First-principles data

Compound; Space group; Case; observed; Functional; Result
Ba3HfZr2O9; Cmmm; +0.5% biaxial strain in the (001) plane; -; PBE; "lattice parameter a 6.004 Å; b-axis lattice constant 18.01 Å; unit cell dimension c 4.213 Å; crystallographic density Dx 6.683 g/cc; nearest-neighbor distance averaged over all atoms 2.286 Å; shortest O nearest-neighbour distance 2.106 Å"
Ge2SeTe; P4/mmm; at 1.5 GPa; -; r2SCAN; "lattice parameter a 4.073 Å; unit cell dimension c 5.759 Å; crystallographic density Dx 6.114 g/cc; nearest-neighbor distance averaged over all atoms 2.879 Å"
BaSrTi2O6; Imm2; -; -; PBE; "lattice parameter a 5.678 Å; b-axis lattice constant 7.918 Å; unit cell dimension c 5.713 Å; crystallographic density Dx 5.388 g/cc; nearest-neighbor distance averaged over all atoms 2.062 Å"
RbMg4ScAs4; P2/m, no. 10; +1% biaxial strain in the (001) plane; -; PBEsol; "lattice parameter a 7.127 Å; b-axis lattice constant 4.367 Å; unit cell dimension c 7.596 Å; crystallographic density Dx 3.704 g/cc; nearest-neighbor distance averaged over all atoms 2.695 Å; shortest Rb nearest-neighbour distance 3.155 Å"
Ni4GeSi3; R3; +0.5% biaxial strain in the (0001) plane; -; PBE; "lattice parameter a 6.466 Å; unit cell dimension c 7.971 Å; crystallographic density Dx 6.759 g/cc; nearest-neighbor distance averaged over all atoms 2.387 Å; shortest Ni nearest-neighbour distance 2.369 Å; maximum distance from Ni to its first-shell neighbors 2.890 Å"
double perovskite caesium silver indium bromide; -; at 1.5 GPa; Cs2AgInBr6 (cubic double perovskite, Fm-3m) at ambient pressure: a = 11 Å (powder, XRD); PBEsol; "lattice parameter a 10.75 Å; crystallographic density Dx 5.170 g/cc; nearest-neighbor distance averaged over all atoms 2.896 Å"
open-framework elemental silicon (Si24); -; -; a = 3.815, b = 10.684, c = 12.628 Å (single crystal, 100 K, single-crystal X-ray diffraction, on the paper's own axes), density 2.163 g/cm³ (Si24); PBEsol; "lattice parameter a 3.826 Å; b-axis lattice constant 10.70 Å; unit cell dimension c 12.66 Å; crystallographic density Dx 2.161 g/cc; nearest-neighbor distance averaged over all atoms 2.340 Å; minimum distance from Si to any other atom 2.336 Å"
fcc iridium; -; -; a = 3.83 Å (fcc, 298 K), density 22.5 g/cm³ (fcc, 293 K); PBEsol; "lattice parameter a 3.833 Å; crystallographic density Dx 22.67 g/cc; nearest-neighbor distance averaged over all atoms 2.711 Å; minimum distance from Ir to any other atom 2.711 Å"
Cs2KInI6; Fm-3m, no. 225; -; -; r2SCAN; "lattice parameter a 12.50 Å; crystallographic density Dx 4.018 g/cc; nearest-neighbor distance averaged over all atoms 3.260 Å; shortest K nearest-neighbour distance 3.332 Å; maximum distance from K to its first-shell neighbors 3.332 Å"
Cs2Pb2Cl3Br3; P-4m2, no. 115; -; -; PBE; "lattice parameter a 5.878 Å; unit cell dimension c 11.73 Å; crystallographic density Dx 4.204 g/cc; nearest-neighbor distance averaged over all atoms 3.152 Å; shortest Cl nearest-neighbour distance 2.843 Å; maximum distance from Cl to its first-shell neighbors 2.939 Å"
Cu2FCl; P4/mmm; -; -; PBEsol; "lattice parameter a 3.461 Å; unit cell dimension c 4.458 Å; crystallographic density Dx 5.643 g/cc; nearest-neighbor distance averaged over all atoms 2.229 Å; shortest F nearest-neighbour distance 2.229 Å; maximum distance from F to its first-shell neighbors 2.448 Å"
t-zirconium(IV) oxide; -; +2% uniaxial strain along [001]; "unstrained ZrO2 (P42/nmc): a = 3.599, c = 5.159 Å (powder X-ray diffraction); unstrained ZrO2 (tetragonal, P42/nmc): density 6.1 g/cm³"; PBEsol; "lattice parameter a 3.578 Å; unit cell dimension c 5.282 Å; crystallographic density Dx 6.054 g/cc; nearest-neighbor distance averaged over all atoms 2.066 Å; shortest Zr nearest-neighbour distance 2.066 Å; maximum distance from Zr to its first-shell neighbors 2.066 Å"
Y2PF3; Cmmm; at 2 GPa; -; r2SCAN; "lattice parameter a 7.892 Å; b-axis lattice constant 8.554 Å; unit cell dimension c 4.118 Å; crystallographic density Dx 3.175 g/cc; nearest-neighbor distance averaged over all atoms 2.248 Å; shortest F nearest-neighbour distance 2.148 Å"
PbSc2B2O7; R32; -; -; r2SCAN; "lattice parameter a 5.173 Å; unit cell dimension c 26.15 Å; crystallographic density Dx 3.541 g/cc; nearest-neighbor distance averaged over all atoms 1.608 Å"
Sn3SiC2; P3m1, no. 156; +2.4% biaxial strain in the (0001) plane; -; r²SCAN+rVV10; "lattice parameter a 3.328 Å; unit cell dimension c 12.28 Å; crystallographic density Dx 5.753 g/cc; nearest-neighbor distance averaged over all atoms 2.136 Å; shortest C nearest-neighbour distance 1.488 Å; maximum distance from C to its first-shell neighbors 1.488 Å"
SiGe; P63mc, no. 186; -1.5% biaxial strain in the (0001) plane; -; PBEsol; "lattice parameter a 3.861 Å; unit cell dimension c 12.95 Å; crystallographic density Dx 4.001 g/cc; nearest-neighbor distance averaged over all atoms 2.378 Å; shortest Si nearest-neighbour distance 2.357 Å; maximum distance from Si to its first-shell neighbors 2.416 Å"